## niobium silicide NbSi₂ (Cmcm)
r2SCAN results
shear modulus: 91 GPa
Young's modulus: 230 GPa
experiment: NbSi2 (P6222): shear modulus = 153.2 GPa (single crystal, resonant ultrasound spectroscopy), Young's modulus = 362.8 GPa (single crystal, resonant ultrasound spectroscopy)

## (100)-oriented Ba₃Zn₂(BO₃)₃F surface (Pnma)
r2SCAN results
ionization potential: 4.98 eV

## zirconium aluminum germanide ZrAl₂Ge (I4/mmm), (101) surface plane
r2SCAN results
work function: 4.28 eV

## Mo4As3S8 (P-3)
HSE06 results
theoretical band gap: 1.13 eV

## Pt-Zn compound Pt₇Zn (Fm3̄m)
r2SCAN results
bulk modulus: 255 GPa

## yttrium gold antimonide Y₃Au₃Sb₄ (I4̄3d)
r2SCAN results
bulk modulus: 86 GPa

## (100)-oriented Li₃Ga₃SiTe₄Se₄ surface (P2)
r2SCAN+rVV10 results
surface energy: 0.62 J/m²

## NiTiTeO6 (P-31c), neutral O vacancy, O-rich
r2SCAN+U results
formation energy: 2.90 eV

## Ca2AlTaO6 (P21/c), (001) surface, against: SiC
r2SCAN results
remark: from the mean of two faces 1.8 eV apart; about 2.0 eV more on a face of like energy
semilocal ionisation energy: 5.77 eV
semilocal electron affinity: 1.01 eV

## sodium zinc selenide Na₂ZnSe₂ (Ibam), (211) surface plane
r2SCAN results
surface energy: 0.35 J/m²

## Li4ZnGe2Te3S4 (C2)
r2SCAN+rVV10 results
density: 3.80 g/cm³
energy above competing phases: 31 meV/atom
cohesive energy: 3.40 eV/atom

## Cs2MgHg2S4 (Ibam)
r2SCAN+rVV10 results
volume: 28.4 Å³ per atom

## 2H-BaNiO₃ (P6₃/mmc)
r2SCAN+U, with faces that a learned potential relaxed and DFT didn't results
formation energy of a 5 nm particle, from slabs that a learned potential relaxed and DFT didn't: -1.758 eV per atom

## Th-Cu-Ag compound ThCu₄Ag (F4̄3m)
r2SCAN results
shear modulus: 45 GPa
Young's modulus: 121 GPa

## VP₂O₇ (I2₁2₁2₁)
r2SCAN results
net magnetic moment: 0.00 μB per atom

## zirconium iron phosphide ZrFe₄P₂ (P4₂/mnm), (110) surface plane
RPBE results
adsorption energy of H by RPBE: -0.82 eV
adsorption energy of CH3 by RPBE: -0.02 eV
adsorption energy of H less that of CH3 by RPBE: -0.80 eV

## NiAs-type CoSb
r2SCAN results
net magnetic moment: 0.00 μB per atom

## Cu4SiP11 (P-4)
r2SCAN results
volume: 17.2 Å³ per atom

## Al₃AsP₂ (Imm2)
r2SCAN+rVV10 results
formation energy: -0.68 eV per atom

## ZrOSe (R3̄m)
r2SCAN+rVV10 results
formation energy: -2.63 eV per atom

## AlZrTe (P4/nmm)
r2SCAN+rVV10 results
density: 6.12 g/cm³
energy above competing phases: 135 meV/atom
cohesive energy: 4.78 eV/atom
states at Fermi level: 0.44 per eV per atom

## B₂O₃ (Ia3̄)
r2SCAN results
net magnetic moment: 0.00 μB per atom

## (202̄1)-oriented SrVTeO₆ surface (P312)
r2SCAN results
remark: may be polar
surface energy: 0.58 J/m²

## scandium hafnium cobalt boride ScHfCo₆B₄ (Pmmm), (010) surface plane
r2SCAN results
surface energy: 2.41 J/m²

## YWSbO₆ (P2/c)
r2SCAN results
net magnetic moment: 0.00 μB per atom

## Pt-Ga compound PtGa (P6₃/mmc)
the RPA on formation and cohesion (on r2SCAN's orbitals) results
formation energy by the RPA: -0.68 eV per atom
cohesive energy by the RPA: 4.83 eV per atom
experiment: PtGa (P213): formation enthalpy = -114.6 kJ/mol (298 K, direct synthesis calorimetry)

## yttrium scandium oxide YSc₄O₆ (Cmcm)
r2SCAN results
net magnetic moment: 0.00 μB per atom

## TlCu₁₆B₁₅S₃₂ (P4̄)
r2SCANh results
theoretical band gap with spin-orbit coupling: 2.45 eV
density: 4.31 g/cm³
energy above competing phases: 27 meV/atom

## Li₈Ga₂As₂S₃ (P3̄m1), neutral S vacancy (VS), S-rich regime
r2SCAN results
formation energy: 5.21 eV

## MgCd3Te4 (P-43m), interstitial H
r2SCAN+rVV10, against HSE06's band edges results
defect's donor level, below the conduction-band bottom: 0.86 eV
defect's acceptor level, above the valence-band top: 1.14 eV
defect's deepest level, from the nearer band edge: 0.86 eV
formation energy of interstitial H⁺ at the valence-band top: 1.07 eV

## GdBi7In8S24 (Cm), (010) surface
r2SCAN+rVV10 results
surface energy: 0.57 J/m²

## V3O7 (I212121), (010) surface, on: cation
r2SCAN+U results
adsorption energy of H2O on a metal or metalloid ion: -1.40 eV
adsorption energy of NH3 on a metal or metalloid ion: -1.64 eV